Simulation summary

| Formula | Space group | System | Method | Incompressibility [GPa] | experimental value |
|---|---|---|---|---|---|
| Ba2Ca2Hg4BiSb3 | No. 8 | - | PET-MAD-S 1.6 (machine-learned potential) | 33 | - |
| V4C2SnGe | P-6m2 | - | DFT-PBEsol | 185 | - |
| ZrGe2O6 | P-31m | - | MACE-MPA-0 (machine-learned potential) | 190 | - |
| BaSi4O9 | C2 | on the lattice of PbSi4O9 | MACE-MPA-0 (machine-learned potential) | 161 | - |
| TiNBr | No. 166 | - | rev-vdW-DF2 | 54 | - |
| NbMoPtNi | No. 47 | - | MACE-MPA-0 (machine-learned potential) | 247 | - |
| Ti4B3C | No. 221 | - | PET-OMAD-S (machine-learned potential) | 195 | - |
| NiRu6Al | P4/mmm | - | DFT-r2SCAN | 283 | - |
| Ru3Al2Si | No. 65 | - | MACE-MPA-0 (machine-learned potential) | 220 | - |
| zircon-type YbVO4 | - | - | DFT-PBEsol | 153 | bulk modulus = 141 GPa (powder, high-pressure X-ray diffraction in methanol-ethanol) |
| NaCuSe | No. 194 | - | DFT-PBEsol | 43 | - |
| NbRu2Ni | No. 123 | - | SevenNet-0 (machine-learned potential) | 230 | - |
| PbGeTeO6 | No. 149 | - | DFT-r2SCAN | 117 | - |
| Cd2SnMg2Se5 | No. 107 | - | MACE-MPA-0 (machine-learned potential) | 55 | - |
| Cd3Be2Se5 | No. 44 | - | PET-OMAD-S (machine-learned potential) | 59 | - |
| CrTa2Se4 | No. 12 | - | PET-OMat-S (machine-learned potential) | 69 | - |